First-principles data

[r2SCANh] orthorhombic SiSe2: energy of formation = -0.54 eV per atom [expt.: formation enthalpy = -180 kJ/mol (298 K, thermochemical tables)]